Simulation summary

DFT (PBE) predicts that C15 NbCo2 [Fd-3m] (remark: doubtful) has a maximum site-projected spin moment of 0.137 μ_B.
DFT (PBEsol) predicts that ZnPbNP(112̄0) [P3m1, No. 156] (thickness t = 3.8 Å) has an electron affinity χ of 4.92 eV.
DFT (PBEsol) predicts that ordered TaAs₀.₅P₀.₅(010) [Imm2, No. 44] (thickness t = 8.5 Å) has a work function Φ of 4.76 eV.
MS2 gives a Pb-for-Mo substitution (next to 4 Mo and 4 W) in WMo₂ [C2/m, No. 12] (25% Pb-doped) an electronic DOS in a window of about ±0.4 eV centered on the Fermi energy of 0.599 states/eV per atom.
PET-OMat-S+D3(BJ) (machine-learned potential) predicts that HfSn2S6 [R-3] has a formation enthalpy of -0.87 eV atom⁻¹.
DFT (LDA) gives NiZnAl₄(100) [I422, No. 97] (thickness t = 9.1 Å) (remark: doubtful: it includes the strain energy of another functional's geometry) a surface formation energy of 1.31 J/m².
PET-OMat-S (machine-learned potential) gives AlGa₅As₆ [Cm, No. 8] a Debye temperature (elastic) of 326.9 K.
HSE06@PBE gives a freestanding sheet of InGaSeTe [R3m, No. 160] (1 monolayer) a calculated band gap of 2.37 eV.
DFT (PBEsol) gives the (100) surface of ε-Ag3Sn [Pmmn] (7.2 Å film) an average nearest-neighbor distance of 2.911 Å, a height difference between the highest and lowest nuclei in the film of 5.010 Å and a minimum interatomic distance of 2.859 Å.
DFT (PBEsol) predicts that rhombohedral germanium monoselenide(112̄0) (thickness t = 15.7 Å) has an E_vac − E_VBM of 4.76 eV. In experiments on GeSe (orthorhombic (GeS-type, Pnma)), the ionisation energy is 5.47 eV (photoemission).
PBE+D3(BJ) gives a freestanding sheet of ordered FeS₀.₅Se₀.₅ [P4mm, No. 99] (2-layer slab) (remark: doubtful) a cleavage energy Ecl of 0.53 J/m².
PW91 gives Sc₂AlBiO₆ [R3, No. 146] (remark: doubtful: it includes the strain energy of another functional's geometry) an E_mix (ref. Sc₃BiO₆ and Al₃BiO₆, both R3) of -10.79 meV/atom.